At the DFT (r2SCAN) level, Au$_2$Co$_2$TeO$_6$ [C2/m] (cell parameters taken from Ag$_2$Co$_2$TeO$_6$) shows an avg. NN distance r$_{NN}$ of 1.987 angstrom and a mean distance between the gold site and the 2 closest atoms of 2.074 angstrom.
According to DFT-PBEsol, Hf$_8$CoPd$_3$ [P4/mmm] has a density of electronic states g(E) within roughly 0.4 eV on either side of the Fermi level of 0.772 states/eV per atom and a DOS spin polarization near E$_F$ of -3.48 %.
According to DFT-PBEsol, Cd$_2$STe [R3m] (ordering with R3m symmetry, 25% of pairs unlike) has a volume of 29.3 Å³/atom.
According to DFT (r2SCAN), ScPd$_2$Cd [Fm-3m] has a lattice constant a of 6.521 angstrom, a density of 8.866 g/cm3 and an avg. NN distance r$_{NN}$ of 2.824 angstrom.
According to rigid-ion Morse (force field), TiSi$_2$O$_6$ [C2] has a volume of 14.4 Å³/atom.
At the rigid-ion Morse (force field) level, CaZnGe2O6 [R-3] shows a volume of 12.3 Å³/atom. As measured, CaZnGe2O6 (C2/c) has a volume of 12.01 Å³/atom (298 K, diffraction).
According to hybrid DFT (HSE06), Zr$_6$CrSb$_2$ [P-62m] has a volume of 21.3 Å³/atom.
At the hybrid DFT (HSE06) level, Be2Sn2P3As [C2] shows a volume of 20.2 Å³/atom.
According to PET-OMat-S (machine-learned potential), Co$_6$Pd$_2$FeNi [Amm2] has an E$_{form}$ of 0.04 eV atom⁻¹.
According to HSE12s, FePt$_3$ [I4/mmm] (+0.75% (001) biaxial strain) (remark: doubtful) has an E(ε) − E(0) of 1.454 meV atom⁻¹ and an average in-plane stress (σ$_{xx}$ + σ$_{yy}$)/2 (tensile > 0) of 2.111 GPa.
According to TM, NbW$_3$S$_5$Te$_3$ [P3m1] (+3% (0001) biaxial strain) has a calculated bandgap energy of 0.00 eV.
At the MS-B86bl level, TiCo2NiAl2 [Amm2] (remark: doubtful: it includes the strain energy of another functional's geometry) shows an E$_{form}$ of -0.58 eV atom⁻¹.